compound & symmetry & system & functional & remark & result & experimental value \\
\hline
KMnP & P4/nmm & at 8 GPa & DFT (PBEsol) & not the ground state & DOS near E$_F$ (about ±0.2 eV) 0.508 states/eV per atom; electron spin polarization in an energy window around E$_F$ -25.53 %; maximum spin magnetic moment on a single atom 1.319 μB & KMnP (P4/nmm) at ambient pressure: ordered moment = 3.96 μB (powder, for Mn, 12 K, neutron diffraction) \\
monoclinic Ge$_3$Si$_7$ & Cm & -2% biaxial strain in the (100) plane & DFT (PBE) & - & volume 20.8 Å³/atom & - \\
orthorhombic HfNi$_2$ & Immm & on the lattice of VNi2 & DFT (PBE) & - & calculated VBM–CBM gap 0.00 eV & - \\
tetragonal HfZrCN & P4/mmm & - & DFT (PBE) & - & formation energy -1.47 eV per atom & - \\
SiSn & P63mc & - & MS2 & - & hole conductivity effective mass (directional harmonic mean) 0.163 m_0 & - \\
PbTe & - & isolated sheet & DFT (PBEsol) & - & mean nearest-neighbour distance 2.987 Å; geometric thickness (center to center of the outermost atoms) 3.150 Å; unit-cell edge length a 4.418 Å; b lattice parameter 11.94 Å; avg. NN distance at the Pb site (5 neighbors) 3.214 Å & - \\
ScAl2BN4 & Pm & - & HSE06 hybrid DFT & - & calculated smallest valence-to-conduction band gap at the same k-point 4.453 eV & - \\
cubic Sr$_2$HfZrO$_6$ & Fm-3m & - & HSE06@PBE & - & calculated smallest valence-to-conduction band gap at the same k-point 5.370 eV & - \\
CoFe & Pm-3m & - & MACE-MPA-0 (machine-learned potential) & doubtful: the cells may differ in a second way, such as a distortion that only some of them made, so their differences needn't come from the stated change & volume 11.7 Å³/atom & volume = 11.66 Å³/atom (diffraction) \\
orthorhombic BaSrZr$_2$O$_6$ & Amm2 & +4.5% biaxial strain in the (001) plane, other dimensions held & SevenNet-l3i5 (machine-learned potential) & - & E$_{strain}$ 60.23 meV atom⁻¹; average in-plane stress (σ$_{xx}$ + σ$_{yy}$)/2 (tensile > 0) 12.79 GPa & - \\
Cs3La3Si2Br4 & Cc & - & r2SCAN meta-GGA & doubtful & m$_e$* 1.57 m_0 & - \\
hexagonal Ru$_2$SiO & P-6m2 & - & MACE-MPA-0 (machine-learned potential) & without LO-TO splitting & highest Γ-point phonon frequency 428 cm⁻¹ & - \\
CaPb$_3$I$_8$ & - & isolated sheet, +3% biaxial strain in its plane & RPBE & - & calculated VBM–CBM gap 2.75 eV & - \\
chalcopyrite BeSiN2 & I-42d & +1.6% uniaxial strain along [001], other dimensions held & DFT (PBE) & - & m$_e$* 0.39 m_0 & - \\
trigonal Mn$_2$Fe$_2$Ta$_2$O$_9$ & P-3c1 & - & PBE+U & - & formation energy -2.53 eV per atom & - \\
GaAlN2 & P-6m2 & - & DFT (PBEsol) & - & m$_e$* 0.22 m_0 & - \\
trigonal TaWNbP$_3$ & P3m1 & - & r2SCAN meta-GGA & doubtful: it includes the strain energy of another functional's geometry & formation energy -0.81 eV per atom & - \\
tetragonal RbZnScN$_2$ & P-4m2 & - & r2SCAN meta-GGA & - & m$_e$* 0.30 m_0 & - \\
tetragonal PbSn$_5$O$_6$ & P4mm & - & rev-vdW-DF2 & - & unit-cell edge length a 3.871 Å; cell length c 14.71 Å; crystallographic density D$_x$ 6.755 g/cc; mean nearest-neighbour distance 2.249 Å; distance from tin to the closest atom in its first coordination shell 2.234 Å; first-shell Sn bond distance (max.) 2.268 Å & - \\
HfZrSn$_2$Se$_8$ & - & isolated sheet & r2SCAN meta-GGA & - & calculated VBM–CBM gap 0.00 eV & - \\
orthorhombic MoIrCoNi & Pmmm & on the lattice of NbIrCoNi & DFT (PBEsol) & - & mean nearest-neighbour distance 2.602 Å; avg. NN distance at the Mo site (12 neighbors) 2.625 Å & - \\
Zr3Ti5Si8 & Pmm2 & at 6 GPa & DFT (PBE) & - & unit-cell edge length a 3.685 Å; b lattice parameter 7.524 Å; cell length c 8.877 Å; crystallographic density D$_x$ 4.977 g/cc; mean nearest-neighbour distance 2.633 Å; distance from silicon to the closest atom in its first coordination shell 2.583 Å & - \\
LiTi2Te4 & Fd-3m & - & DFT (PBEsol) & - & net magnetic moment μ 0.13 μB per atom & - \\
tetragonal Ca$_2$PbSnO$_6$ & P4/mmm & - & SevenNet-0 (machine-learned potential) & - & lowest optical phonon frequency at Γ (imaginary shown as negative) -169.4 cm⁻¹ & - \\
LiC12 & P6/mmm & - & rev-vdW-DF2 & - & formation energy -0.06 eV per atom & - \\
trigonal MgZn$_2$O$_3$ & P3m1 & P3m1 order with 33% unlike pairs & rigid-ion Morse (force field) & - & energy relative to the P3m1 ordering with 17% unlike pairs -0.159 meV atom⁻¹ & - \\
hexagonal CuSiN2 & P-6m2, #187 & - & DFT-LDA & - & lowest optical phonon frequency at Γ (imaginary shown as negative) -238.8 cm⁻¹ & - \\
trigonal In$_2$AlAsSb$_2$ & P3m1 & +2% biaxial strain in the (0001) plane & DFT-LDA & - & E$_{strain}$ 8.004 meV atom⁻¹; average in-plane stress (σ$_{xx}$ + σ$_{yy}$)/2 (tensile > 0) 2.060 GPa & - \\
rhombohedral Cd$_2$SSe & R3m & +1% biaxial strain in the (0001) plane & PET-OMAD-S (machine-learned potential) & - & volume 26.7 Å³/atom & - \\
tetragonal Zn$_5$S$_2$Se$_2$Te & I-4m2 & - & DFT (PBEsol) & - & formation energy -0.64 eV per atom & - \\
monoclinic TaNbMo$_2$S$_8$ & Pm & -2.4% uniaxial strain along [010] & r2SCAN+D3(BJ) & - & unit-cell edge length a 5.691 Å; b lattice parameter 3.180 Å; cell length c 12.24 Å; crystallographic density D$_x$ 5.485 g/cc; mean nearest-neighbour distance 2.414 Å; distance from tantalum to the closest atom in its first coordination shell 2.424 Å & - \\
Janus SnSSe & P3m1 & - & PBE+D3(BJ) & - & G$_H$ 21.23 GPa; E$_{Hill}$ 52.95 GPa; single-crystal elastic constant C12 30.54 GPa; single-crystal elastic constant C13 15.45 GPa; single-crystal elastic constant C33 31.06 GPa & - \\